We ran rigid-ion Morse (force field) on GeO2 (P63/mmc) and found that its volume is 20.8 Å³ per atom. In experiments on GeO2 (P42/mnm), the volume is 9.23 Å³/atom (diffraction). We ran Tersoff (force field) on SiO2 (P1) (-1% biaxial strain in the (001) plane) and found that its volume is 18.5 Å³ per atom. When unstrained SiO2 (P1) is measured, the volume is 14.74 Å³/atom (diffraction). When Co (Fd-3m) is calculated with DFT (PBE), the volume is 11.5 Å³ per atom. Experimentally, Co (Fm-3m) has a volume of 11.13 Å³/atom (diffraction). When Si2CSn (Pmm2) (at 5 GPa) is calculated with optB88-vdW, the volume is 17.0 Å³ per atom. When orthorhombic Hf1 O8 Ti2 Zr1 (Pmm2, orthorhombic) is calculated with MACE-MPA-0+D3(BJ) (machine-learned potential), the volume is 10.6 Å³ per atom. When InGaAl3As5 (R3m) (+0.75% biaxial strain in the (0001) plane) is calculated with GFN1-xTB (tight binding), the volume is 23.1 Å³ per atom. When orthorhombic Cu2 In3 Sn1 (Amm2, orthorhombic) (P = 1.5 GPa) is calculated with PET-OMat-S (machine-learned potential), the volume is 20.9 Å³ per atom. We ran PET-MAD-S 1.6 (machine-learned potential) on Li3AsO4 (Pmn21) and found that its volume is 10.3 Å³ per atom. We ran PET-OMAD-S (machine-learned potential) on TiO2 (P6222) and found that its volume is 19.6 Å³ per atom. Experiment gives TiO2 (P42/mnm) a volume of 10.38 Å³/atom (diffraction). We ran DFT (r2SCAN) on HfTi2VO8 (Pm) and found that its volume is 10.8 Å³ per atom. When trigonal Br6 Co1 Mn1 Tl2 (P-3m1, trigonal) ((0001)-plane biaxial strain: +1.5%) is calculated with PET-OMat-S (machine-learned potential), the volume is 31.5 Å³ per atom. When ZrGa2-type TiAl2 is calculated with MACE-MPA-0 (machine-learned potential), the volume is 15.8 Å³ per atom. When it is measured, the volume is 16.09 Å³/atom (diffraction). We ran MACE-MPA-0 (machine-learned potential) on monoclinic Ge1 Na2 O2 (C2/c, monoclinic) and found that its volume is 17.1 Å³ per atom. When tetragonal Hf1 N3 Nb1 Zr1 (I4mm, tetragonal) ((001)-plane biaxial strain: +2%) is calculated with DFT (r2SCAN), the volume is 11.8 Å³ per atom. We ran MACE-MPA-0+D3(BJ) (machine-learned potential) on rutile ZnF2 (P42/mnm) and found that its volume is 12.0 Å³ per atom. Experiment gives ZnF2 (P42/mnm) a volume of 11.55 Å³/atom (diffraction). When wurtzite-derived ZnSiN2 ((010)-plane biaxial strain: +2%) is calculated with DFT (PBE), the volume is 10.9 Å³ per atom. When hexagonal Sc1 Te1 (P6_3/mmc, hexagonal) (uniaxial strain ε = +1% along [0001]) is calculated with AM05, the volume is 24.7 Å³ per atom. Experimentally, unstrained Sc1 Te1 (P63/mmc) has a volume of 24.71 Å³/atom (293 K, diffraction). We ran DFT (PBE) on rhombohedral Co3 Rh1 Si4 (R3, rhombohedral) ((0001)-plane biaxial strain: +0.8%) and found that its volume is 11.6 Å³ per atom. When rock-salt PbSe (Fm-3m, cubic) is calculated with DFT (PBE), the volume is 30.0 Å³ per atom. When it is measured, the volume is 28.67 Å³/atom (298 K, diffraction). When hexagonal Hf1 N2 Zr1 (P-6m2, hexagonal) is calculated with PET-MAD-S 1.6 (machine-learned potential), the volume is 11.8 Å³ per atom. When WZ InAs ((11-20)-plane biaxial strain: -0.5%) is calculated with PET-OMat-S (machine-learned potential), the volume is 29.5 Å³ per atom. Experimentally, unstrained InAs (F-43m) has a volume of 27.79 Å³/atom (diffraction). When cubic Ga1 Li1 Mg2 (Fm-3m, cubic) is calculated with MACE-MPA-0 (machine-learned potential), the volume is 18.5 Å³ per atom. Measurements on it find a volume of 17.72 Å³/atom (diffraction). When rhombohedral O3 Si1 Zn1 (R32, rhombohedral) ((0001)-plane biaxial strain: +2%) is calculated with rigid-ion Morse (force field), the volume is 9.2 Å³ per atom. When unstrained O3 Si1 Zn1 (C2/c) is measured, the volume is 11.05 Å³/atom (diffraction). When trigonal S5 Se3 Sn4 (P3m1, trigonal) is calculated with PBE+D3(BJ), the volume is 23.5 Å³ per atom.